Simulation summary

## Pb2CdSnSe4 (#10)
DFT (LDA) results
shear modulus (Hill average): 28.73 GPa
Young's modulus (Hill average): 74.68 GPa
Poisson's ratio (Hill average): 0.300
longitudinal speed of sound in a polycrystal: 3.574 km/s
transverse speed of sound in a polycrystal: 1.912 km/s
elastic Debye temperature: 216.3 K

## HfTa2Nb3N6 (#187)
DFT (r2SCAN) results
remark: doubtful
resistivity from phonons at 300 K (along c): 66.07 μΩ cm

## Pt3Pd (#139), +3% biaxial strain in the (001) plane
EAM (force field) results
volume: 15.1 Å³ per atom

## Ga2SeS (R3m), -0.5% uniaxial strain along [1-100]
SevenNet-l3i5+D3(BJ) (machine-learned potential) results
remark: without LO-TO splitting
top optical phonon: 315 cm⁻¹
lab value: unstrained GaSe0.5S0.5 (alloy, layered hexagonal, P63/mmc): highest zone-centre phonon 340 cm⁻¹ (Raman spectroscopy)

## HfRhNiZn (#119)
DFT-PBEsol results
energy of formation: -0.60 eV per atom

## Fr2PtH2 (#139)
hybrid DFT (HSE06) results
calculated band gap: 2.01 eV

## LaIr2Al2B (P4/mmm)
DFT-PBEsol results
resistivity times mean free path, ρλ (in the basal plane): 15.36 10⁻¹⁶ Ω m²
resistivity times mean free path, ρλ (along c): 21.72 10⁻¹⁶ Ω m²
Poisson's ratio (Hill average): 0.281
longitudinal speed of sound in a polycrystal: 5.108 km/s
transverse speed of sound in a polycrystal: 2.820 km/s
elastic Debye temperature: 367.1 K

## fluorite-type CoSi2 (#225), -1% uniaxial strain along [111]
DFT-PBEsol results
calculated band gap: 0.00 eV

## Li2HfZnIn2 (#107)
hybrid DFT (HSE06) results
energy of formation: -0.24 eV per atom

## SiBr3 (#148)
GW (G₀W₀@HSE06) results
calculated smallest direct gap: 7.186 eV

## ordered InP0.6Sb0.4 (#160)
DFT (r2SCAN) results
remark: doubtful
lattice thermal conductivity along the c axis at 300 K: 8.833 W/(m K)

## ordered Si0.5Ge0.5 (#156)
GFN1-xTB (tight binding) results
volume: 23.2 Å³ per atom